Computed values

BaZnOS in Cmcm, orthorhombic by DFT-r2SCAN => crystallographic density D$_{x}$ 5.33 g/cm^3, decomposition energy (negative if stable) -22 meV/atom, cohesion energy 4.38 eV per atom
Rb$_{3}$LuGe$_{3}$O$_{9}$ in C2, monoclinic by DFT-r2SCAN => formation energy per atom -2.22 eV per atom
Li4PdHg2Cd in I4/mmm by r2SCAN, from the elastic constants => longitudinal elastic wave velocity of the polycrystalline aggregate 2.83 km s⁻¹, polycrystalline shear wave velocity v$_{s}$ 1.37 km s⁻¹, Debye temperature (T$_{D}$) derived from the elastic tensor 172 K
NaNbO$_{2}$F$_{2}$ in Pc, monoclinic by r2SCAN+rVV10 => theoretical band gap 3.59 eV
SmAuAs$_{2}$ in P4/nmm, tetragonal, element: Au by r2SCAN, with a core hole => average Au 4f7/2 binding energy (core-hole method) 84.07 eV, range of Au 4f7/2 core-level binding energies across sites 0.00 eV
Hf$_{2}$Si in I4/mcm, tetragonal by DFT-r2SCAN => crystallographic density D$_{x}$ 11.50 g/cm^3, N(E$_{F}$) 0.38 per eV per atom; vs measured: density 11.7 g/cm³ (C16, X-ray density)
Zr$_{5}$Ir$_{3}$B in P6$_{3}$/mcm, hexagonal by a learned potential, quasi-harmonic to first order, on a structure that the potential relaxed and DFT didn't => linear thermal expansion coefficient α$_{c}$ at 300 K calculated with a machine learning interatomic potential 16.2 ppm/K
Cs2KYCl6 in Fm-3m by DFT (LDA) => absorption length at 30.4 nm (TDDFT) 93.1 nm, absorption length at 58.4 nm (TDDFT) 14.5 nm, TDDFT reflectance at 30.4 nm 0.44 %, TDDFT reflectance at 58.4 nm 4.3 %, attenuation length at λ = 30.4 nm normalized to its value at λ = 58.4 nm 6.4
B4 MgS by DFT-r2SCAN => maximum piezoelectric coupling k² of a plate's thickness-extension mode 6.7 %, maximum longitudinal piezoelectric coefficient d$_{33}$ 12.4 pC/N, max. longitudinal piezoelectric e coefficient 0.61 C/m², max. g$_{33}$ over all orientations 177.6 mV m/N, piezoelectric d coefficient for hydrostatic loading 1.2 pC/N, maximum shear-mode piezoelectric charge constant among all cuts 15.9 pC/N
CaBeB$_{2}$O$_{5}$ in P2$_{1}$/c, monoclinic by DFT-r2SCAN => atomic volume 9.1 A^3/atom; vs measured: volume 9.16 Å³/atom (diffraction)
Sc$_{2}$TlC in P6$_{3}$/mmc, hexagonal by DFT-r2SCAN => crystallographic density D$_{x}$ 6.82 g/cm^3, cohesion energy 5.08 eV per atom, N(E$_{F}$) 0.237 per eV per atom
Na2ZnGeS4 in I-4 by DD-r2SCANH with spin-orbit coupling => theoretical band gap 4.52 eV